Calculated properties

hexagonal intermetallic BaAu (P6_3/mmc, No. 194) by r²SCAN+SOC → V/N 41 Å3/atom [lab value: BaAu (Pnma): volume 32.83 Å³/atom (diffraction)]
rhombohedral Rb2FCl (R-3m, No. 166) by PBEsol+D3 → V/N 27 Å3/atom
trigonal beryllium mercury zinc oxide (Be2HgZn3O6) (P3m1, No. 156) by MACE-MPA-0 (machine-learned potential) → elastic tensor component C44 19.46 GPa, polycrystalline Poisson's ratio ν (Hill average) 0.420, isotropic aggregate VP 4.992 km s⁻¹, polycrystalline shear wave velocity 1.854 km s⁻¹, Debye temperature ΘD from the average sound velocity 279.3 K
cubic intermetallic MgSc2Au (Fm-3m, No. 225) by r²SCAN+SOC → DOS within ~0.2 eV of EF 0.642 states/eV per atom, average vF 3.808 10⁵ m/s
Ga2Al2N3Sb (C2) by r²SCAN → ⟨dNN⟩ (N site, 4-fold coordination) 2.013 angstrom
Cs3RbAu4 (Pm-3m) by mBJ → direction-averaged hole mass mh (harmonic mean) 0.736 mₑ
rhombohedral Ga7NAs6 (R3m, No. 160), in the unit cell of Ga7NP6 by HSE06 → calculated band gap Eg 0.0 eV
hexagonal WSSe (P-6m2, No. 187), [1-100]–[0001] shear strain: +1.2% by HSE06+D3 → mean nearest-neighbour distance 2.453 angstrom, minimum first-shell distance around S 2.403 angstrom, longest center-to-vertex distance in the S coordination polyhedron 2.404 angstrom
orthorhombic magnesium cadmium arsenide (MgCdAs4) (F222, No. 22) by optB88-vdW (remark: doubtful: it includes the strain energy of another functional's geometry) → CdAs2–MgAs2 mixing energy (I4122 endmembers as reference) 2.534 meV per atom
orthorhombic potassium thallium chloride (K2TlCl3) (Immm, No. 71), (100) biaxial strain, ε = +1% by SevenNet-0 (machine-learned potential) (remark: without LO-TO splitting) → maximum zone-center phonon frequency (no LO-TO splitting) 130 cm-1
tetragonal tin telluride (Sn3Te) (P4/mmm, No. 123) by RPA@r²SCAN → heat of formation -0.1 eV per atom
awaruite (Ni3Fe), (001) biaxial strain, ε = +2.4% by HSE12s → calculated band gap Eg 0.0 eV
rhombohedral copper sulfide (Cu3S2) (R32, No. 155), in the unit cell of Pd3S2 by r²SCAN → lowest Γ-point phonon frequency excluding acoustic modes (imaginary reported as negative) 72.60 cm-1
hexagonal BaNiO3 (barium nickelate) (P6_3mc, No. 186), +3% uniaxial deformation along [11-20], cell otherwise fixed by mBEEF → elastic strain energy 5.048 meV per atom, uniaxial stress (tension positive) 4.114 GPa
tetragonal intermetallic RuRh4Al5 (P4/mmm, No. 123) by HSEsol → calculated band gap Eg 0.0 eV
monoclinic zirconium titanium carbide (Zr3Ti3C4) (C2, No. 5) by r²SCAN+D3(BJ)-ATM → V/N 14 Å3/atom